Calculated properties

| formula | symmetry | case | theory | remark | result | observed |
|---|---|---|---|---|---|---|
| BaCu$_{2}$Pt$_{3}$ | P6/mmm | +1.2% uniaxial strain parallel to [0001] | r2SCAN | - | volume 18.1 Å³ per atom | - |
| MoNbSe$_{4}$ | Pmma | - | HSE06+D3(BJ) | doubtful: it includes the strain energy of another functional's geometry | formation energy -0.82 eV per atom | - |
| GeSe$_{3}$ | P2$_{1}$/m | -0.8% equibiaxial strain in (001) | r²SCAN+rVV10 | - | lattice constant a 5.599 Å; lattice constant b 3.882 Å; lattice constant c 9.373 Å; density 5.257 g/cm³; mean distance to the nearest neighbour 2.402 Å; shortest distance from Ge to its first shell of neighbours 2.603 Å | unstrained GeSe3 (amorphous): density 4.355 g/cm³ (293 K) |
| B1 zinc sulphide | - | - | r2SCAN | - | volume 16.2 Å³ per atom | ZnS (P63mc): volume 19.81 Å³/atom (diffraction) |
| AuIn$_{2}$Ni$_{5}$ | I4/mmm | - | r2SCAN | - | density of states within about 0.2 eV of the Fermi level 0.685 states/eV per atom; largest spin moment on one atom 0.369 μB | - |
| hcp nickel | - | - | PBEsol | without LO-TO splitting | highest zone-center phonon frequency 305 cm⁻¹ | - |
| LiO$_{2}$Y | P4/nmm | at the lattice parameters of LiBiO$_{2}$ | LDA | - | mean electron effective mass 0.57 electron masses | - |
| Bi$_{3}$SbSe$_{2}$Te$_{4}$ | Pm | -2% equibiaxial strain in (010) | GW (G0W0@r²SCAN) | - | computed smallest direct gap 0.355 eV | - |